{"compound": "ordered PbS0.8Se0.2", "space_group": "#12", "system": "at the lattice parameters of Ca5S4Se", "method": "PET-OMat-S (machine-learned potential)", "remark": "without LO-TO splitting", "top zone-centre optical mode [cm-1]": 248}
{"compound": "CaMnRhP2", "space_group": "#119", "system": "uniaxial strain ε = -0.5% along [100]", "method": "HSE06", "remark": "without LO-TO splitting", "top zone-centre optical mode [cm-1]": 407}
{"compound": "In6AsPS4", "space_group": "#12", "method": "PBEsol", "remark": "without LO-TO splitting", "top zone-centre optical mode [cm-1]": 244}
{"compound": "Al3Ga2PAs4", "space_group": "#44", "method": "GFN1-xTB (tight binding)", "remark": "without LO-TO splitting", "top zone-centre optical mode [cm-1]": 383}
{"compound": "Mg2AgGaSe4", "space_group": "#121", "system": "shear strain of +3.38% between the [100] and [001] directions", "method": "r2SCAN", "remark": "without LO-TO splitting", "top zone-centre optical mode [cm-1]": 282}
{"compound": "ordered ZnS0.8Se0.2", "space_group": "#44", "method": "PBEsol", "remark": "without LO-TO splitting", "top zone-centre optical mode [cm-1]": 333}
{"compound": "YZnPO", "space_group": "#166", "method": "r2SCAN", "remark": "without LO-TO splitting", "top zone-centre optical mode [cm-1]": 468}
{"compound": "Cu2CdTiS2Se2", "space_group": "#42", "method": "HSE06", "remark": "without LO-TO splitting", "top zone-centre optical mode [cm-1]": 401}
{"compound": "As2Al2N3P", "space_group": "Pmm2", "method": "PBEsol", "remark": "without LO-TO splitting", "top zone-centre optical mode [cm-1]": 672}
{"compound": "WAs2", "space_group": "P63/mmc", "method": "r2SCAN", "remark": "without LO-TO splitting", "top zone-centre optical mode [cm-1]": 334}
{"compound": "B2 TiAl", "space_group": "#221", "method": "PBEsol", "remark": "without LO-TO splitting", "top zone-centre optical mode [cm-1]": 323}
{"compound": "ordered In0.4Al0.6N", "space_group": "#160", "system": "-1% biaxial strain parallel to (0001)", "method": "r2SCAN", "remark": "without LO-TO splitting", "top zone-centre optical mode [cm-1]": 857}
{"compound": "Pb4HgS3Se2", "space_group": "I4mm", "method": "PBEsol", "remark": "without LO-TO splitting", "top zone-centre optical mode [cm-1]": 196}
{"compound": "Y4HfZrZn6", "space_group": "#12", "method": "r2SCAN", "remark": "without LO-TO splitting", "top zone-centre optical mode [cm-1]": 188}
{"compound": "MoZrCrRu", "space_group": "P4mm", "method": "MACE-MPA-0 (machine-learned potential)", "remark": "without LO-TO splitting", "top zone-centre optical mode [cm-1]": 197}
{"compound": "Cu2CdSiSeTe3", "space_group": "Cm", "system": "-3% uniaxial strain along [100]", "method": "PBEsol", "remark": "without LO-TO splitting", "top zone-centre optical mode [cm-1]": 370}
{"compound": "Pb3Zn2Se5", "space_group": "#160", "method": "r²SCAN+rVV10", "remark": "without LO-TO splitting", "top zone-centre optical mode [cm-1]": 241}
{"compound": "AgCuF6", "space_group": "#149", "system": "shear strain of +3.6% between the [11-20] and [1-100] directions", "method": "r2SCAN", "remark": "without LO-TO splitting", "top zone-centre optical mode [cm-1]": 491}
{"compound": "IrAl5", "space_group": "#47", "system": "+2.4% biaxial strain parallel to (010)", "method": "PET-OMAD-S (machine-learned potential)", "remark": "without LO-TO splitting", "top zone-centre optical mode [cm-1]": 384}
{"compound": "MgTiO3", "space_group": "#12", "lab value": "MgTiO3 (R-3): highest zone-centre phonon 714 cm⁻¹ (powder, 293 K, Raman spectroscopy)", "method": "PET-MAD-S 1.6 (machine-learned potential)", "remark": "without LO-TO splitting", "top zone-centre optical mode [cm-1]": 834}
{"compound": "ordered InP0.75Sb0.25", "space_group": "#38", "system": "+0.75% biaxial strain parallel to (100)", "method": "GFN1-xTB (tight binding)", "remark": "without LO-TO splitting", "top zone-centre optical mode [cm-1]": 321}
{"compound": "CoSi2", "space_group": "#140", "method": "r2SCAN", "remark": "without LO-TO splitting", "top zone-centre optical mode [cm-1]": 438}
{"compound": "LaAg2SnGe", "space_group": "I4mm", "method": "PET-OMat-S (machine-learned potential)", "remark": "without LO-TO splitting", "top zone-centre optical mode [cm-1]": 211}
{"compound": "Pb2Mg2S3Se", "space_group": "Pmm2", "method": "HSE06", "remark": "without LO-TO splitting", "top zone-centre optical mode [cm-1]": 338}
{"compound": "LiTiRuP", "space_group": "#216", "method": "PET-OMat-S+D3(BJ) (machine-learned potential)", "remark": "without LO-TO splitting", "top zone-centre optical mode [cm-1]": 471}
{"compound": "Ti3AuN", "space_group": "#221", "system": "+2% biaxial strain parallel to (001)", "method": "HISS", "remark": "doubtful: the cells may be in different spin or electronic states, so their differences needn't come from the stated change; without LO-TO splitting", "top zone-centre optical mode [cm-1]": 710}
{"compound": "In2Ga2S3Se", "space_group": "#160", "system": "+2% biaxial strain parallel to (0001)", "method": "r²SCAN+D3(BJ)", "remark": "without LO-TO splitting", "top zone-centre optical mode [cm-1]": 312}
{"compound": "SrZn2SnGe", "space_group": "#107", "method": "HISS", "remark": "without LO-TO splitting", "top zone-centre optical mode [cm-1]": 217}
{"compound": "Sr3Ca3SiS8", "space_group": "R-3m", "method": "PBEsol", "remark": "without LO-TO splitting", "top zone-centre optical mode [cm-1]": 328}
{"compound": "AuSn2", "space_group": "#58", "method": "MACE-MPA-0 (machine-learned potential)", "remark": "doubtful: it relaxed to a cell whose proportions differ from the given one's by over 8%; without LO-TO splitting", "top zone-centre optical mode [cm-1]": 147}
{"compound": "alpha-KrF2", "method": "r²SCAN+D3(BJ)", "remark": "without LO-TO splitting", "top zone-centre optical mode [cm-1]": 501}
{"compound": "SbAlB2P4", "space_group": "Pm", "method": "r2SCAN", "remark": "without LO-TO splitting", "top zone-centre optical mode [cm-1]": 683}